Computed values

crystal; space group; case; method; remark; result; measured
orthorhombic Nb2RuIrO8; Imm2; biaxially strained by +0.5% in the (001) plane; HSE; -; maximum local spin moment 0.809 μ_B; -
triclinic Ca2AlCrF10; P-1; pressurized to 3 GPa; AM05; -; maximum local spin moment 2.718 μ_B; -
rhombohedral Na2RuBr6; R-3; -; optPBE-vdW; -; maximum local spin moment 1.384 μ_B; -
orthorhombic PtFeGe2O6; Cmmm; -; PBE+U; -; maximum local spin moment 3.760 μ_B; -
tetragonal Ca2CrO4; I4/mmm; ferromagnetic (101) planes stacked antiferromagnetically; HSE; -; maximum local spin moment 2.005 μ_B; -
rhombohedral CsErS2; R-3m; -; Hartree-Fock; -; maximum local spin moment 3.021 μ_B; -
monoclinic BaLaNiSbO6; Cm; pressurized to 2 GPa; r²SCAN; -; maximum local spin moment 1.681 μ_B; -
rhombohedral H6VO3F3; R3m; pressurized to 6 GPa; v2-sregTM; -; maximum local spin moment 1.819 μ_B; -
MgVF6; Cm; -; GGA-PBEsol; -; "maximum local spin moment 0.895 μ_B; energy measured from that of the C2/m ordering with an unlike-pair fraction of 100% 63.34 meV atom⁻¹"; -
hexagonal RbFeI3; P63/mmc; 90° spiral magnetic order; HSE; -; maximum local spin moment 3.557 μ_B; -
monoclinic Sr2MnWO6; P21/c; -; r²SCAN+rVV10; not the ground state; maximum local spin moment 4.287 μ_B; ordered moment = 4.54 μB (for Mn, 2.4 K, neutron powder diffraction)
monoclinic PbCuF4; C2/m; -; PBEsol+SOC; -; "maximum local spin moment 0.672 μ_B; magnitude of the largest atomic orbital magnetic moment 0.041 μ_B"; -
double perovskite Ba2LuRuO6; -; -; WC; -; maximum local spin moment 1.666 μ_B; ordered moment = 2.06 μB (powder, for Ru, neutron diffraction)
ScBiFe2O6; R3; spins ferromagnetic; r²SCAN+rVV10; -; maximum local spin moment 3.881 μ_B; -
triclinic CuS2O7; P-1; pressurized to 3 GPa; PBEsol+SOC; -; "maximum local spin moment 0.668 μ_B; magnitude of the largest atomic orbital magnetic moment 0.084 μ_B"; -
tetragonal KCrF2Cl2; P4/mmm; using the KTiF2Cl2 cell parameters; r²SCAN; -; maximum local spin moment 2.867 μ_B; -
D03 Fe3Si; -; -; r²SCAN; -; maximum local spin moment 2.610 μ_B; ordered moment = 1.2 μB (for Fe)
orthorhombic MgVO3; Cmcm; biaxially strained by -2% in the (010) plane; rSCAN; -; "maximum local spin moment 1.017 μ_B; median energy of optical transitions 7.314 eV"; -
orthorhombic CrMnO3; Pna21; -; PBE+U; -; maximum local spin moment 4.040 μ_B; -
Na2CdMnCl6; R3; -; rMS-RPBEl; -; maximum local spin moment 4.561 μ_B; -
rhombohedral Mn2NiMoO6; R3; -; HSE; doubtful; maximum local spin moment 4.231 μ_B; -
monoclinic Ca2CoO3; C2/m; -; GGA-PBEsol; not the ground state; maximum local spin moment 2.458 μ_B; -
CrPtF6; P-1; -; GGA-PBEsol; doubtful; maximum local spin moment 2.228 μ_B; -
triclinic FeSCl7; P1; -; HSE06+D3(BJ); -; maximum local spin moment 3.998 μ_B; -